Within PBE0@PBE, the (001) m-zirconium dioxide surface (8.0-Å-thick slab) is found to have a conduction band minimum below the vacuum level of 2.16 eV. As measured, ZrO2 (phase not stated) has an electron affinity of 2.4 eV.

The (110) surface of zinc-blende InP in F-43m (16.8 Å film) was studied in PBEsol+D3(BJ), where its conduction band minimum below the vacuum level equals 4.36 eV. Experiment gives the (110) surface of InP (F-43m) an electron affinity of 4.4 eV ((110) face, derived from the photoelectric threshold).

The (0001) surface of hexagonal Na3Sb in P63/mmc (9.5 Å film) was studied in LDA, where its conduction band minimum below the vacuum level equals 2.51 eV. As measured, Na3Sb (hexagonal, P63/mmc) has an electron affinity of 2.5 eV (n-type).

the (110) gamma-cuprous chloride surface (5.6-Å-thick slab) was studied in PBEsol, where its conduction band minimum below the vacuum level equals 3.92 eV.

Within LDA, a two-dimensional (2D) nanosheet of monoclinic HfSSe in P2_1/m (1 layer thick) is found to have a conduction band minimum below the vacuum level of 5.28 eV.

Within PBE0@PBE, a (100) surface slab of CsNa2BO3 (around 9 angstroms thick, outermost oxygen swapped out for selenium) is found to have a conduction band minimum below the vacuum level of 1.16 eV.

A sheet of 4H-CdI2 in P63mc (1 layer) was studied in HSE06@PBE, where its conduction band minimum below the vacuum level equals 3.56 eV.

Within r2SCAN, the (010) monoclinic In2GaAsP2 surface in Cc (12.3-Å-thick slab) is found to have a conduction band minimum below the vacuum level of 4.00 eV.